FeGa2Te4 (space group P-42m) (+3% equibiaxial strain in (001)) was studied in DFT (PBEsol) (remark: not the ground state), where its volume equals 29.9 Å³ per atom.
ordered Ge0.5Si0.5C (space group R3m) was studied in PBE0, where its computed band gap equals 2.97 eV.
hcp elemental chromium was studied in PET-OMat-S (machine-learned potential), where its volume equals 11.9 Å³ per atom. When Cr (Im-3m) is measured, the volume is 11.99 Å³/atom (diffraction).
Within revTPSS, InBSb2 (space group P-4m2) (remark: doubtful) is found to have a density of states within about 0.2 eV of the Fermi level of 0.125 states/eV per atom.